First-principles data

## L11 CuNi
LDA results
remark: doubtful
density of states N(E) averaged over approximately EF ± 0.2 eV: 0.789 states/eV per atom

## Zn2AsI [R3m]
PET-OMat-S (machine-learned potential) results
remark: doubtful: it relaxed to a cell whose proportions differ from the given one's by over 8%
lowest zone-centre optic mode frequency (negative when imaginary): 49.76 cm-1

## NbTiPb2O6 [P4/mmm]
SevenNet-0 (machine-learned potential) results
cell volume per atom: 13.3 Å³/atom

## SnF4 [I4/mmm], P = 2 GPa
r²SCAN+D3(BJ) results
unit cell dimension a: 4.050 Å
calculated density: 5.261 g/cm3
⟨dNN⟩: 1.949 Å
⟨d⟩ from the Sn site to its 6 NNs: 1.983 Å
expt.: SnF4 (I4/mmm) at ambient pressure: a = 4.044 Å (powder, Guinier-de Wolff X-ray diffraction); SnF4 (tetragonal, I4/mmm) at ambient pressure: density = 4.78 g/cm³ (298 K)

## Ba2ZrVO6 [I4/mmm]
PBE+U results
cell volume per atom: 13.9 Å³/atom

## trigonal Ge2Sb2Te5
PBE0 results
calculated band gap Eg: 1.11 eV
expt.: optical gap = 0.5 eV (hexagonal)

## GeWO5 [Pmma], +1.5% strain applied along the [100] axis
MACE-MPA-0 (machine-learned potential) results
cell volume per atom: 11.4 Å³/atom

## cubic BiLi3
r2SCAN results
calculated density: 5.116 g/cm3
⟨dNN⟩: 2.893 Å
unit cell dimension a: 6.682 Å
⟨d⟩ from the Li site to its 8 NNs: 2.893 Å
expt.: density = 5.03 g/cm³ (cubic, X-ray), a = 6.708 Å (cubic)

## MoWSe4 [P-3m1]
rev-vdW-DF2 results
cell volume per atom: 20.6 Å³/atom

## Ga2SrAs2 [P21/c]
PBEsol+D3(BJ) results
mh* (harmonic average over directions): 0.560 mₑ

## GeV7C7Sn [P3m1]
PBEsol results
calculated density: 5.320 g/cm3
⟨dNN⟩: 1.985 Å
unit cell dimension a: 3.343 Å
length of lattice vector c: 20.39 Å
average distance from the V site to its first coordination shell: 1.969 Å

## NaI [Fm-3m], under uniaxial strain of -4.5% in the [111] direction, other dimensions fixed
MACE-MPA-0 (machine-learned potential) results
lowest zone-centre optic mode frequency (negative when imaginary): 107.2 cm-1

## BaFe2ZrO6 [R3]
PBEsol results
E_f: -2.24 eV atom⁻¹

## ScInN2 [P4/mmm]
PBE results
ΔE relative to the R-3m configuration: 35.03 meV atom⁻¹

## In2GaAlN4 [Pm], +1% uniaxial strain along [010]
r2SCAN results
me*: 0.14 mₑ

## cubic perovskite TiSrO3
PET-MAD-S 1.6+D3(BJ) (machine-learned potential) results
cell volume per atom: 11.8 Å³/atom
expt.: volume = 11.91 Å³/atom (diffraction)

## Al3B3N4P2 [Cm]
LDA results
cell volume per atom: 11.8 Å³/atom

## TiNb2C [P63/mmc]
PET-OMat-S (machine-learned potential) results
remark: without LO-TO splitting
highest optical phonon frequency at Γ: 591 cm-1

## Ti5SiN8 [I-4], +1% strain applied along the [100] axis
PBE results
energy relative to the unstrained structure: 0.237 meV atom⁻¹
longitudinal stress in uniaxial tension (+) or compression (−): 0.623 GPa

## W5Ge3 [P63/mcm], +1% biaxial strain in the (10-10) plane, other dimensions held
PBE results
density of states N(E) averaged over approximately EF ± 0.4 eV: 0.699 states/eV per atom

## TaFePb2O6 [P4/mmm]
LDA results
remark: not the ground state; doubtful: it includes the strain energy of another functional's geometry
E_f: -2.06 eV atom⁻¹

## RuZrN2 [P3m1], P = 10 GPa
r2SCAN results
calculated band gap Eg: 0.00 eV

## PdTe2, two-dimensional (2D) nanosheet, isotropic in-plane strain of +1%
PBEsol results
mh* (harmonic average over directions): 1.051 mₑ
energy relative to the unstrained structure: 1.513 meV atom⁻¹
mean in-plane stress (σxx + σyy)/2 (negative in compression): 0.388 N/m

## beta-NaS, biaxial ε∥ = -3%, (11-20) plane
PBEsol results
remark: doubtful
static relative permittivity: 7.6

## NbTi2Hf3N6 [Amm2], strained +2.25% in shear between [001] and [010]
PBE results
⟨dNN⟩: 2.186 Å
shortest N nearest-neighbour distance: 2.166 Å
distance from nitrogen to the furthest atom in its first coordination sphere: 2.269 Å

## Ru3Co [Immm]
TPSS results
net magnetization: 0.31 Bohr magnetons per atom

## SnGeO2 [Cm]
rev-vdW-DF2 results
calculated band gap Eg: 1.59 eV

## AlB3N3P [Pmm2]
LDA results
cell volume per atom: 10.9 Å³/atom

## Zn2CdMgS4 [P3m1], biaxial ε∥ = +0.75%, (0001) plane
PBEsol results
calculated lowest direct band-gap energy E_dir: 1.611 eV

## SnAsSe, two-dimensional (2D) nanosheet
PBEsol results
calculated band gap Eg: 1.72 eV

## GaBNAs [P-6m2]
HSE06@PBE results
calculated band gap Eg: 1.02 eV

## Al2NP [R3m], biaxial ε∥ = +1.5%, (0001) plane
PBE results
energy relative to the unstrained structure: 4.758 meV atom⁻¹
mean in-plane stress σ∥ (positive = tensile): 3.294 GPa